DFT results

Calculations on orthorhombic KCaNb2O6 [Cmmm, No. 65] (+4.5% shear strain between [010] and [001]) with r²SCAN yield a density of states within about 0.2 eV of the Fermi level of 0.183 states/eV per atom, an energy relative to the unstrained cell of 6.507 meV/atom and a shear stress of 3.634 GPa. Calculations on Zr2GaB [R-3m] (+0.5% biaxial strain in the (11-20) plane) with r²SCAN yield a density of states within about 0.2 eV of the Fermi level of 0.440 states/eV per atom, a mean Fermi velocity of 4.911 10⁵ m/s, an energy relative to the unstrained cell of 0.577 meV/atom and a mean in-plane stress, positive in tension of 1.071 GPa. With LDA, we obtain for orthorhombic Cu2Al [Immm, No. 71] a density of states within about 0.2 eV of the Fermi level of 0.242 states/eV per atom and a mean Fermi velocity of 10.33 10⁵ m/s. With PBEsol, we obtain for B19 TiAu martensite (at 7.5 GPa) a density of states within about 0.2 eV of the Fermi level of 0.923 states/eV per atom, a mean Fermi velocity of 3.375 10⁵ m/s, a spin polarisation near the Fermi level of 5.13 % and a largest spin moment on one atom of 0.369 μB. Measurements on TiAu (Pmma) find an ordered moment of 0.15 μB (for Ti, at 2 K, by neutron diffraction, on a polycrystal). Calculations on hexagonal BaAg2Ge3 [P6/mmm, No. 191] (on the lattice of BaAg2Sn3) with PBEsol yield a density of states within about 0.2 eV of the Fermi level of 0.453 states/eV per atom. Calculations on trigonal Ta5Nb [P-3m1, No. 164] with PBEsol (remark: doubtful) yield a density of states within about 0.2 eV of the Fermi level of 1.270 states/eV per atom. With PBEsol, we obtain for trigonal Zn3As2 [P-3m1, No. 164] (on the lattice of Zn3Sb2) a density of states within about 0.2 eV of the Fermi level of 0.264 states/eV per atom, an elastic constant C11 of 52.32 GPa, an elastic constant C12 of 30.78 GPa, an elastic constant C13 of 1.38 GPa, an elastic constant C33 of 46.47 GPa and an elastic constant C44 of -23.47 GPa. With LDA, we obtain for hexagonal ScPdGa [P-62m, No. 189] a density of states within about 0.2 eV of the Fermi level of 0.699 states/eV per atom. With PBEsol, we obtain for monoclinic TlGeTe3 [P2_1/m, No. 11] (at 1.5 GPa) (remark: doubtful: the cells may differ in a second way, such as a distortion that only some of them made, so their differences needn't come from the stated change) a density of states within about 0.2 eV of the Fermi level of 0.375 states/eV per atom. Calculations on MnP-type MoAs [Pnma, No. 62] (+2.25% shear strain between [001] and [010]) with WC yield a density of states within about 0.2 eV of the Fermi level of 0.609 states/eV per atom. With HSE06, we obtain for cubic Y6Ga2N [Fm-3m, No. 225] a density of states within about 0.2 eV of the Fermi level of 0.637 states/eV per atom, a shear modulus (Hill average) of 45.07 GPa, a Young's modulus (Hill average) of 109.8 GPa, an elastic constant C11 of 117.5 GPa, an elastic constant C12 of 38.34 GPa and an elastic constant C44 of 49.17 GPa. With PBEsol, we obtain for orthorhombic TiVB2 [Pmc2_1, No. 26] (at 5 GPa) a density of states within about 0.2 eV of the Fermi level of 0.421 states/eV per atom.